Simulation summary

According to r²SCAN+D3(BJ), Zn2GeSiSb4 (I-4) has a V/N of 27.5 A^3/atom.
At the PET-OMat-S (machine-learned potential) level, NbRu2Fe (I4/mmm) shows a V/N of 14.8 A^3/atom.
According to OFR2, Sc3Pd2Ni (P4/mmm) has a V/N of 16.9 A^3/atom.
According to PET-MAD-S 1.6 (machine-learned potential), Mg2ZnCd3Se3Te3 (Cm) has a V/N of 30.1 A^3/atom.
According to r2SCAN, ZrGeO4 (Cmmm) (-0.8% biaxial strain in the (010) plane) has a V/N of 11.0 A^3/atom. In the lab, unstrained ZrGeO4 (I41/a) shows a volume of 10.41 Å³/atom (diffraction).
According to PET-OMat-S (machine-learned potential), Ta3Mn3Ir3Al2Tl (Imm2) (-2.25% biaxial strain in the (001) plane) has a V/N of 14.6 A^3/atom.
At the LDA level, MgSe (P42/mnm) shows a V/N of 26.4 A^3/atom.
According to r2SCAN, ordered Ga0.625In0.375As (P3m1) has a V/N of 24.9 A^3/atom.
According to r2SCAN, MgTe (P42/mnm) has a V/N of 35.1 A^3/atom. In experiments on MgTe (P63mc), the volume is 32.42 Å³/atom (diffraction).
According to HSE06, ordered Sn0.25Si0.25Ge0.5 (Pmc21) has a V/N of 24.7 A^3/atom.
According to Stillinger-Weber (force field), Cd2HgZn3Te6 (P3m1) has a V/N of 31.0 A^3/atom.
At the SevenNet-0 (machine-learned potential) level, NaInSnF6 (P312) (+1% biaxial strain in the (0001) plane) shows a V/N of 19.0 A^3/atom.